Computed values

HfSSe (P2/m), +3% biaxial strain in the (100) plane
functional: MACE-MPA-0+D3(BJ) (machine-learned potential)
V/N: 24 Å³/atom

36R-ZnS
functional: PET-OMat-S (machine-learned potential)
V/N: 20 Å³/atom
experiment: ZnS (4-layer polytype, P63mc): volume = 19.81 Å³/atom (diffraction)

Ba3Fe2MoO9 (P63/mmc)
functional: PBE+U
V/N: 14 Å³/atom

orthorhombic Sc3NiO6 (Cmc2_1, orthorhombic)
functional: PBE+U
V/N: 11 Å³/atom

full-Heusler TaRu2Al
functional: PBE
V/N: 15 Å³/atom

Ni3TeO6 (R3)
functional: PBEsol
remark: not the ground state
V/N: 10 Å³/atom
experiment: volume = 10.34 Å³/atom (diffraction)

Pd
functional: optB86b-vdW
V/N: 15 Å³/atom
experiment: volume = 14.71 Å³/atom (diffraction)

tetragonal PtBi4 (P4/nbm, tetragonal)
functional: PBE
V/N: 29 Å³/atom